formula	symmetry	system	measured	functional	remark	volume [A^3/atom]
zirconium monogermanide (ZrGe)	Cmcm	+3% (001) biaxial strain	-	r2SCAN	-	19
WAlO4	C2/m	-	volume = 9.78 Å³/atom (diffraction)	PET-MAD-S 1.6+D3(BJ) (machine-learned potential)	-	10
Sr2MnSeO6	I4/m	-	-	HSE06	not the ground state	12
Mn2Co3Al	Cmmm	-	-	HISS	doubtful: the cell isn't fully relaxed	14
GaAl2PBi2	Imm2	-	-	PBEsol	-	27
KNa2POS3	Cm	at 1 GPa	-	SevenNet-l3i5 (machine-learned potential)	-	22
TaTiN2	Pmn21	-	-	PET-MAD-S 1.6 (machine-learned potential)	-	12
Ga7P2As4Sb	R3m	-	-	PBEsol	-	23